DFT results

When tetragonal Na2InAlSe4 in I-4, tetragonal is calculated with r2SCAN meta-GGA, the atomic volume is 28.2 Å3/atom.

When tetragonal BaRu2AsP in I4mm, tetragonal is calculated with SOGGA, the E_f is -0.83 eV atom⁻¹.

We ran HSE06 hybrid DFT on cubic ZnZrRuRh in F-43m, cubic and found that its atomic volume is 15.3 Å3/atom.

We ran Stillinger-Weber (force field) on rhombohedral Hg2Zn3SSe4 in R3m, rhombohedral (+3.6% (11-20) biaxial strain) and found that its lowest zone-centre optic mode frequency (negative when imaginary) is 33.77 cm-1.

We ran TPSS on hexagonal WN in P63/mmc, hexagonal and found that its electronic DOS in a window of about ±0.2 eV centered on the Fermi energy is 0.407 states/eV per atom, its average vF is 7.913 10⁵ m/s and its energy per atom referenced to the Cm structure is 110.9 meV/atom.

We ran SevenNet-l3i5 (machine-learned potential) on orthorhombic NbRuMo4 in Cmmm, orthorhombic and found that its lowest zone-centre optic mode frequency (negative when imaginary) is 63.32 cm-1.

When orthorhombic CaAuLi in Imm2, orthorhombic is calculated with DFT (PBEsol), the atomic volume is 21.3 Å3/atom.

We ran HSE06 hybrid DFT on orthorhombic Hf3TiIn in Imm2, orthorhombic (+3% axial strain in the [100] direction) and found that its calculated band-gap energy is 0.00 eV.

When tetragonal TiCrN in P4/nmm, tetragonal is calculated with r2SCAN meta-GGA, the E_f is -1.18 eV atom⁻¹.

When monoclinic Li3TaO4 in C2/m, monoclinic (-2% (001) biaxial strain) is calculated with r2SCAN meta-GGA, the static dielectric constant ε0 is 25.6.

We ran r2SCAN meta-GGA on trigonal SnGe2 in P-3m1, trigonal and found that its lowest zone-centre optic mode frequency (negative when imaginary) is 43.43 cm-1.

When monoclinic Na2CaHfTe4 in P2/m, monoclinic (2 GPa) is calculated with HSE06 hybrid DFT, the lowest zone-centre optic mode frequency (negative when imaginary) is 48.60 cm-1.

When tetragonal Ti4PdHg in P4/mmm, tetragonal is calculated with r2SCAN meta-GGA (remark: without LO-TO splitting), the maximum zone-center phonon frequency (no LO-TO splitting) is 307 cm-1.

We ran DFT-LDA on monoclinic Pd6AgAu3Sn2 in Cm, monoclinic and found that its atomic volume is 15.8 Å3/atom.

We ran r2SCAN+SOC on La5YAu4In2 in I4mm (on the lattice of La5YAu4Ag2) and found that its calculated band-gap energy is 0.00 eV.

When tetragonal TaFeRh2 in P4/mmm, tetragonal (cell parameters taken from TaRuRh2) is calculated with DFT (PBEsol) (remark: without LO-TO splitting), the maximum zone-center phonon frequency (no LO-TO splitting) is 220 cm-1.

We ran DFT (PBEsol) on orthorhombic BaCdPt2In in F222, orthorhombic and found that its electronic DOS in a window of about ±0.4 eV centered on the Fermi energy is 0.486 states/eV per atom and its highest Γ-point phonon frequency of the simulation cell is 165.5 cm-1.

When orthorhombic ordered Sn0.5Ge0.5 in Imm2, orthorhombic is calculated with DFT (PBEsol) (remark: without LO-TO splitting), the maximum zone-center phonon frequency (no LO-TO splitting) is 259 cm-1.

We ran GFN1-xTB (tight binding) on B1 InN (-1.5% axial strain in the [110] direction) and found that its E_strain is 1.471 meV/atom and its uniaxial tensile stress (negative in compression) is -2.370 GPa.

When tetragonal BaO2 in I4/mmm (+0.75% uniaxial strain along [001]) is calculated with LMBJ, the calculated band-gap energy is 4.23 eV.

When rock-salt MgTe (+3% (111) biaxial strain) is calculated with LDA+SOC, the calculated band-gap energy is 0.00 eV. In the lab, unstrained MgTe (zincblende, F-43m) shows a band gap of 3.4 eV (direct, low temperature).

When tetragonal ordered ScAl0.5Ga0.5 in P4/mmm, tetragonal (cell parameters taken from Sc2ZnGa) is calculated with DFT (PBEsol), the (ρλ)_ab is 19.96 10⁻¹⁶ Ω m² and the ρ0λ along c is 19.70 10⁻¹⁶ Ω m².

We ran LC-ωPBE on rhombohedral CaLa2TiO6 in R-3, rhombohedral and found that its calculated minimum direct band gap is 10.49 eV.

We ran PBEsol+DMFT on hexagonal Zn2CoSn in P63/mmc, hexagonal and found that its largest screened d-shell local moment in the paramagnetic phase is 0.122 μB, its instantaneous d-shell moment (maximum over sites) is 1.303 μB and its quasiparticle mass enhancement is 1.267.

When orthorhombic Cs2HgBr in Cmcm, orthorhombic is calculated with r2SCAN+SOC, the E_f is -1.18 eV atom⁻¹.

When hexagonal SrNi2Al9 in P6/mmm, hexagonal is calculated with HSE06 hybrid DFT, the atomic volume is 17.5 Å3/atom.

We ran r2SCAN meta-GGA on monoclinic Cd2Zn4S2TeSe3 in C2, monoclinic (remark: without LO-TO splitting) and found that its maximum zone-center phonon frequency (no LO-TO splitting) is 288 cm-1.

We ran r2SCAN meta-GGA on tetragonal ScTiNi4Al2 in P4/mmm, tetragonal and found that its lowest zone-centre optic mode frequency (negative when imaginary) is 119.5 cm-1.

We ran r2SCAN meta-GGA on monoclinic In3SiCN3 in Pm, monoclinic (cell parameters taken from Ga3SiCN3) and found that its mean nearest-neighbour (NN) spacing is 1.841 angstrom and its avg. NN distance at the In site (4 neighbors) is 2.012 angstrom.

When Nb2Mo in I4/mmm is calculated with PET-OMAD-S (machine-learned potential) (remark: without LO-TO splitting), the maximum zone-center phonon frequency (no LO-TO splitting) is 225 cm-1.

We ran GAM on FeSi-type RuSi in P213 (-3% biaxial strain in the (111) plane) and found that its E_strain is 41.91 meV/atom and its mean in-plane stress σ∥ (positive = tensile) is -17.98 GPa.

We ran DFT (PBEsol) on tetragonal PdF4 in I41md, tetragonal and found that its atomic volume is 12.8 Å3/atom. In the lab, PdF4 (Fdd2) shows a volume of 12.57 Å³/atom (diffraction).